First-principles data

Task: estimate the HSE12s result for NaCl-type neptunium monoantimonide.
Answer: calculated band gap 0.00 eV

Q: What does HSE06 give for Hf2Ni2Au [P4/mbm] (-1% biaxial strain in the (100) plane)?
A: The calculated band gap is 0.00 eV.

Q: What does r2SCAN give for Pd6AlSb [Amm2]?
A: The calculated band gap is 0.00 eV.

As measured, TaSe2 (R3m) has a band gap of 0 eV (a metal, no gap).
Q: What does MS-B86bl give for 3R-TaSe2 [R3m]?
A: The calculated band gap is 0.00 eV.

Task: estimate the HSE06 result for Cd₅SSeTe₃ [R3m, #160].
Answer: calculated band gap 1.01 eV

Q: What does HSE06+D3 give for Sn₄GeS₄Se₆ [P3m1, #156] (+2.4% uniaxial strain along [0001])?
A: The calculated band gap is 0.60 eV.

Q: What does HSE06 give for TaFeB [Cmcm, #63] (at 8 GPa)?
A: The calculated band gap is 0.00 eV.

Task: estimate the PBEsol result for Pt₅Sn₂ [P4/mmm, #123] (+1% uniaxial strain along [110]).
Answer: calculated band gap 0.00 eV